Calculated properties

With PET-OMAD-S+D3(BJ) (machine-learned potential), we obtain for MgHg3Se3Te (P3m1) an E$_{form}$ of -0.35 eV per atom.

Calculations on trigonal WSSe (P3m1) (+0.75% (0001) biaxial strain) with HSE06+D3 yield a calculated band gap E$_{g}$ of 0.98 eV. In experiments on WSSe (R3m), the optical gap is 1.84 eV (film, 1 layer, photoluminescence band centre).

With GGA-PBEsol, we obtain for triclinic ordered Mo$_{0.25}$W$_{0.75}$Rh$_{2}$ (P-1) an aggregate compressional wave velocity V$_{P}$ of 6.024 km/s, a shear sound speed (polycrystalline) of 3.306 km/s and an elastic-constant Debye temperature T$_{D}$ of 454.7 K.

With MACE-MPA-0 (machine-learned potential), we obtain for tetragonal intermetallic Ti$_{3}$WRu$_{3}$Co (P4mm) a bulk elastic modulus of 237 GPa.

Calculations on monoclinic Mg$_{4}$HgPbSe$_{4}$Te$_{2}$ (Cm) with r²SCAN yield a directionally averaged hole effective mass (harmonic mean) of 1.028 m_0.

With r²SCAN+D3(BJ), we obtain for triclinic C$_{28}$H$_{30}$O$_{2}$S$_{2}$ (P-1) (under 2 GPa) a lowest zone-center optical phonon frequency (negative if imaginary) of 48.93 1/cm.

With r²SCAN, we obtain for hexagonal SRO (SrRuO$_{3}$) (P6$_{3}$mc) (under 15 GPa) a volume strain ε$_{V}$ of -13.33 %.

Calculations on hexagonal strontium niobium boride SrNbB$_{4}$ (P6/mmm) with DFT-LDA yield an E$_{form}$ of -0.47 eV per atom.

Calculations on hexagonal intermetallic Pt$_{2}$Al (P6$_{3}$/mmc) with GGA-PBEsol yield a C$_{33}$ of 350.8 GPa, a C$_{44}$ of 47.15 GPa, a Poisson's ratio (Hill) of 0.394, an aggregate compressional wave velocity V$_{P}$ of 4.324 km/s, a shear sound speed (polycrystalline) of 1.807 km/s and an elastic-constant Debye temperature T$_{D}$ of 249.0 K.

Calculations on La2LuSn2 (Immm) with r²SCAN yield an atomic volume of 31.8 A^3/atom.

Calculations on orthorhombic potassium cobalt telluride K$_{2}$CoTe$_{2}$ (Ibam) (spins antiparallel between neighbouring (010) planes) with HSE yield a magnetization M of 0.00 μ_B/atom.

With r²SCAN, we obtain for monoclinic Sc$_{4}$GaSeS$_{2}$ (P2/m) a calculated band gap E$_{g}$ of 0.00 eV.